DFT results

PBE0 run on ZrO2 (space group P42/nmc), neutral Zr vacancy, 24-atom cell finished: calculated gap between the highest occupied and lowest unoccupied levels = 2.868 eV, net spin magnetic moment per cell = 4 Bohr magnetons, maximum spin magnetic moment on a single atom = 0.692 Bohr magnetons
LDA run on orthorhombic Al3P2As (space group Pmn21), (100) surface, 9.9 Å thick layer finished: VBM depth below vacuum = 5.7 eV
r2SCAN+SOC run on B2 LiHg finished: DOS within ~0.2 eV of EF = 0.289 states/eV per atom, average band velocity magnitude at EF = 12.14 10⁵ m/s
PBE+D3(BJ) run on trigonal hafnium zirconium tantalum selenide HfZrTaSe6 (space group P312), freestanding sheet, layer count 2 finished: ⟨dNN⟩ = 2.623 Å, vertical distance between the top and bottom atoms = 9.339 Å, mean interlayer spacing ⟨d⟩ = 6.084 Å
PET-OMAD-S (machine-learned potential) run on tetragonal yttrium indium nitride YInN2 (space group P4/mmm) finished: formation energy from the elements = -0.8 eV/atom
PBEsol run on rhombohedral Nb2Si3C5 (space group R3m) finished: unit-cell parameter a = 3.173 Å, c-axis lattice parameter = 40.63 Å
optB88-vdW run on orthorhombic PtSi (space group Pnma), (001) surface, 6.0 Å film finished: DOS within ~0.2 eV of EF = 0.535 states/eV per atom
PBE run on tetragonal scandium gallium aluminum nitride ScGa2AlN4 (space group P-42m), Pb atom occupying a Ga lattice site, sublattice concentration 1/8 (remark: doubtful: it includes the strain energy of another functional's geometry) finished: substitution energy = 3.3 eV
MACE-MPA-0 (machine-learned potential) run on hexagonal lutetium sulfide LuS (space group P63/mmc) finished: volume per atom = 20 Å³ per atom [experimental value: LuS (Fm-3m): volume = 19.12 Å³/atom (diffraction)]
LDA run on 4H-ZnS, (0001) biaxial strain, ε∥ = +0.5% finished: unit-cell parameter a = 3.766 Å, c-axis lattice parameter = 12.16 Å [experimental value: unstrained ZnS (4H, P63mc): a = 3.82, c = 12.48 Å]
PBEsol run on antifluorite Li2Te, (111) surface, 11.2 Å thick layer finished: electron affinity χ = 1.8 eV
PW91 run on TaNbCo6 (space group P4/mmm) finished: DOS within ~0.4 eV of EF = 1.013 states/eV per atom
PET-OMAD-S (machine-learned potential) run on tetragonal intermetallic CuZnAl4 (space group I422) finished: formation energy from the elements = -0.1 eV/atom
HSE06@PBE run on tetragonal ordered Ge0.25Si0.75O2 (space group P-4), N atom occupying an O lattice site (next to 2 Si), sublattice concentration 1/16 finished: calculated gap between the highest occupied and lowest unoccupied levels = 2.906 eV, net spin magnetic moment per cell = 1 Bohr magnetons, maximum spin magnetic moment on a single atom = 0.287 Bohr magnetons
PBE run on rhombohedral cadmium tin telluride CdSnTe3 (space group R3m), Sb atom occupying a Sn lattice site, sublattice concentration 1/7 finished: DOS within ~0.4 eV of EF = 0.593 states/eV per atom
SevenNet-l3i5 (machine-learned potential) run on 4H-SiC, Al atom occupying a Si lattice site (site 2 of 2), sublattice concentration 1/16 finished: substitution energy = 0.7 eV
PBEsol run on cubic ordered K0.25Rb0.75H (space group Pm-3m) finished: longitudinal acoustic velocity (polycrystalline average) = 3.224 km/s, transverse elastic wave velocity in the polycrystal = 1.961 km/s, Debye temperature (elastic) = 220.3 K
PBEsol run on tetragonal intermetallic SrAl4 (space group I4/mmm) finished: DOS within ~0.2 eV of EF = 0.244 states/eV per atom
r2SCAN+D3(BJ) run on trigonal Mo4S3Se3Te2 (space group P3m1), Sb atom occupying a Mo lattice site (site 2 of 4), 25% Sb doping finished: unit-cell parameter a = 3.400 Å, c-axis lattice parameter = 26.21 Å, average of the 6 shortest interatomic distances from the doping site = 2.616 Å, volume change per atom = 6.326 %
PBE run on monoclinic intermetallic CaHfCu7Hg3 (space group Pm) (remark: doubtful: it includes the strain energy of another functional's geometry) finished: formation energy from the elements = 0.0 eV/atom
PBE run on Al3GaP4 (space group P-43m), neutral Al-on-P antisite, 32-atom cell finished: average outward displacement of the defect's nearest neighbors = 0.155 Å, maximum host-atom displacement Δr_max = 0.182 Å
RPBE run on β-Nb2N (space group P-31m) (remark: doubtful: it includes the strain energy of another functional's geometry) finished: formation energy from the elements = -0.8 eV/atom [experimental value: formation enthalpy = -255.6 kJ/mol (298.15 K, combustion bomb calorimetry)]
PBEsol run on orthorhombic barium tin arsenide Ba2SnAs2 (space group Cmc21) finished: polycrystalline shear modulus in the Voigt-Reuss-Hill approximation = 18.81 GPa, polycrystalline Young's modulus (Hill) = 48.09 GPa, frequency of the highest optical mode at Γ in the computed cell = 194.4 1/cm, isotropic Poisson ratio (VRH) = 0.279, longitudinal acoustic velocity (polycrystalline average) = 3.286 km/s, transverse elastic wave velocity in the polycrystal = 1.821 km/s
WC run on rhombohedral indium gallium aluminum oxide InGa2AlO6 (space group R3), neutral In monovacancy, cell size N_atoms = 40 finished: net spin magnetic moment per cell = 3 Bohr magnetons, maximum spin magnetic moment on a single atom = 0.488 Bohr magnetons